YRh3B2 (P6/mmm, #191); PET-MAD-S 1.6 (machine-learned potential); lowest zone-center optical phonon frequency (negative if imaginary): 86.60 cm⁻¹
CsK4CuO2Se (P4/mmm, #123), under uniaxial strain of -0.75% in the [001] direction; mBEEF; calculated Eg (direct): 1.675 eV
Ta2Mo2GeSi (P4mm); AM05; V/N: 15.6 Å^3/atom
ZrCo3B (Pm-3m, #221); PBEsol (remark: without LO-TO splitting); highest optical phonon frequency at Γ: 691 cm⁻¹
Ag2La2ON3 (Pm, #6); PBEsol; B0: 108 GPa
NaMnSb (P4/nmm); WC; magnetization M: 0.00 μB per atom
CrNb2CN2 (Immm, #71); LDA; DOS within ~0.4 eV of EF: 0.491 states/eV per atom; largest on-site spin moment: 2.094 Bohr magnetons
YTlPbI6 (P312); PET-OMat-S (machine-learned potential); B0: 10 GPa
GeSnS2Se2 (Cm, #8), lattice fixed to that of ZrSnS2Se2; r2SCAN+D3(BJ) (remark: without LO-TO splitting); highest optical phonon frequency at Γ: 315 cm⁻¹
CsI3 (R-3m, #166); vdW-DF3-opt1; V/N: 44.1 Å^3/atom [measured: CsI3 (Pnma): volume 47.45 Å³/atom (diffraction)]
ZrCo2Si2 (I4/mmm, #139); HSE06; DOS within ~0.2 eV of EF: 0.294 states/eV per atom
C49 ZrSi2; HISS; calculated band gap Eg: 0.00 eV [measured: band gap 0 eV (metallic, no gap)]
W4Se5Te3 (P3m1, #156); rVV10; electron effective mass m*: 0.49 m_0
YGaAl3N5 (Imm2); PBE0; calculated Eg (direct): 4.015 eV
Ru3Sn2Si (Cmmm); PBEsol; E_f: -0.22 eV atom⁻¹
Cr2Se3 (R-3c, #167); r2SCAN; magnetization M: 1.20 μB per atom